{"formula": "monoclinic Ag₂O₃Pt", "sg": "C2/m", "xc": "r²SCAN", "magnetic moment per atom [μB per atom]": 0.00}
{"formula": "beta-NaFeO2-type GeN₂Zn", "case": "temperature: 300", "xc": "Boltzmann equation in the hybrid HSE06", "HSE06-BTE ⟨κl⟩ at 300 K [W/m-K]": 64.67, "smallest eigenvalue of the HSE06 κl tensor at 300 K [W/m-K]": 62.6, "max-to-min anisotropy ratio of the phonon thermal conductivity at 300 K from HSE06 BTE calculations": 1.09, "average phonon linewidth-to-frequency ratio at 300 K from the Boltzmann transport equation with HSE06 [%]": 0.71, "relative weight of the Wigner coherence term in κ_lat at 300 K (BTE with the HSE06 hybrid functional) [%]": 0.34}
{"formula": "monoclinic Ag₃O₄V", "sg": "C2/c", "case": "temperature: 300", "xc": "Boltzmann equation in PET-MAD, on a structure that the potential relaxed and DFT didn't", "mode-averaged relative phonon linewidth ⟨Γ/ω⟩ (MLFF + BTE, 300 K) [%]": 15.45}
{"formula": "TlSr2LaHf4O12", "sg": "Pm", "case": "temperature: 300", "xc": "Boltzmann equation in PET-MAD, on a structure that the potential relaxed and DFT didn't", "direction-averaged lattice thermal conductivity at 300 K from the phonon BTE with a machine-learning interatomic potential [W/m-K]": 2.40, "MLIP-BTE lattice thermal conductivity κL in the best-conducting direction at 300 K [W/m-K]": 2.53, "lowest principal lattice thermal conductivity (LTC) at 300 K from a phonon BTE calculation with a machine learning potential (MLP) [W/m-K]": 2.32, "ratio of κL along the most conductive direction to that along the least conductive at 300 K (Boltzmann transport, ML interatomic potential)": 1.09, "direction-averaged LTC in the isotopically pure limit at 300 K (MLP-based phonon BTE) [W/m-K]": 2.40, "mode-averaged relative phonon linewidth ⟨Γ/ω⟩ (MLFF + BTE, 300 K) [%]": 3.32}
{"formula": "Be5CO5", "sg": "Pmn21", "case": "(110) surface", "xc": "r²SCAN", "specific surface energy [J/m2]": 2.13}
{"formula": "ReRuOsB6", "sg": "P-3m1", "case": "(01-11) surface", "xc": "r²SCAN", "specific surface energy [J/m2]": 2.90}
{"formula": "triclinic MgNb₄O₁₀", "sg": "P1", "xc": "strained cells' levels (r²SCAN, without spin-orbit coupling)", "hole deformation potential [eV]": 0.8}
{"formula": "trigonal Be₁₃MgTe₁₄", "sg": "P3", "xc": "r²SCAN", "optical dielectric constant calculated with r2SCAN": 6.72}
{"formula": "monoclinic PtS₂", "sg": "P2/m", "xc": "vdW-DF-cx", "atomic volume [Å³ per atom]": 20.2, "experimental value": "PtS2 (P-3m1): volume 18.26 Å³/atom (diffraction)"}
{"formula": "orthorhombic B₂Ta₅TiW₅", "sg": "Amm2", "xc": "r²SCAN", "mass per unit volume [g/cm³]": 16.22, "energy relative to the most stable decomposition products [meV atom⁻¹]": 35, "cohesive energy (E_coh) [eV per atom]": 7.76, "total DOS at the Fermi energy [per eV per atom]": 0.59}
{"formula": "rhombohedral GaSbTeZn", "sg": "R3m", "case": "temperature: 300", "xc": "Boltzmann equation in PET-MAD, on a structure that the potential relaxed and DFT didn't", "direction-averaged lattice thermal conductivity at 300 K from the phonon BTE with a machine-learning interatomic potential [W/m-K]": 18.55, "MLIP-BTE lattice thermal conductivity κL in the best-conducting direction at 300 K [W/m-K]": 18.94, "lowest principal lattice thermal conductivity (LTC) at 300 K from a phonon BTE calculation with a machine learning potential (MLP) [W/m-K]": 18.35, "ratio of κL along the most conductive direction to that along the least conductive at 300 K (Boltzmann transport, ML interatomic potential)": 1.03, "direction-averaged LTC in the isotopically pure limit at 300 K (MLP-based phonon BTE) [W/m-K]": 19.10, "mode-averaged relative phonon linewidth ⟨Γ/ω⟩ (MLFF + BTE, 300 K) [%]": 0.68}
{"formula": "SrGe8O2", "sg": "P-3m1", "case": "(01-11) surface", "xc": "r²SCAN", "specific surface energy [J/m2]": 1.03}
{"formula": "rhombohedral PSi", "sg": "R3m", "case": "(0001) slab", "xc": "r²SCAN+rVV10", "specific surface energy [J/m2]": 0.14}
{"formula": "Na2VO2F", "sg": "C2/m", "xc": "r²SCAN+U", "atomic volume [Å³ per atom]": 10.8}
{"formula": "ScPt2In", "sg": "Fm-3m", "xc": "PBEsol", "bulk modulus B0 [GPa]": 162}
{"formula": "tetragonal O₆Sr₂TaTi", "sg": "I4/m", "xc": "r²SCAN", "optical transmission window width above the lowest-energy plasmon [eV]": 2.99, "width of the spectral range with hyperbolic behavior [eV]": 0.00, "C* (CIE L*C*h)": 16, "CIE 1976 lightness (L*)": 25, "a* (redness/greenness)": -5, "b* color value (+ yellow, − blue)": -16}
{"formula": "tetragonal Li₄O₅W", "sg": "I4", "xc": "r²SCAN+U", "G-modulus [GPa]": 63, "modulus of elasticity [GPa]": 148}
{"formula": "Li2MgCrRe2B6P12", "sg": "P31m", "xc": "HSE06", "calculated E_gap [eV]": 1.11}
{"formula": "rhombohedral AuO₃Ta", "sg": "R3c", "xc": "r²SCAN+rVV10", "mass per unit volume [g/cm³]": 11.71, "energy relative to the most stable decomposition products [meV atom⁻¹]": 301, "cohesive energy (E_coh) [eV per atom]": 6.06}
{"formula": "TlSbO2", "sg": "P2/c", "xc": "r²SCAN", "magnetic moment per atom [μB per atom]": 0.00}
{"formula": "tetragonal As₂GeZn", "sg": "P-42c", "case": "(116) slab", "xc": "r²SCAN+rVV10", "specific surface energy [J/m2]": 0.88}
{"formula": "monoclinic C₂F₂₁Hf₆N₄Rb", "sg": "C2/m", "xc": "r²SCANh", "ε∞": 2.41, "lowest optical phonon frequency at Γ [cm^-1]": 34, "max. Gamma-point phonon frequency (incl. LO/TO splitting) [cm^-1]": 2329}
{"formula": "HgSe", "sg": "Pnma", "xc": "HSE06+D3", "calculated E_gap [eV]": 1.48, "experimental value": "HgSe (F-43m): band gap 0.0 eV (zero-gap material)"}
{"formula": "monoclinic CaO₁₂P₄V", "sg": "C2/c", "xc": "r²SCAN+U", "remark": "without scattering by spins", "κph,a (300 K, r2SCAN+U BTE) [W/m-K]": 1.08, "b-axis lattice thermal conductivity κl at T = 300 K from Boltzmann transport theory at the r²SCAN+U level [W/m-K]": 1.29, "κph ∥ c (300 K, BTE, r2SCAN with Hubbard U) [W/m-K]": 1.20, "lattice thermal conductivity along the most conductive direction at 300 K (BTE, r2SCAN+U) [W/m-K]": 1.40, "average lattice thermal conductivity of the isotopically pure crystal at 300 K (BTE, r2SCAN+U) [W/m-K]": 1.24}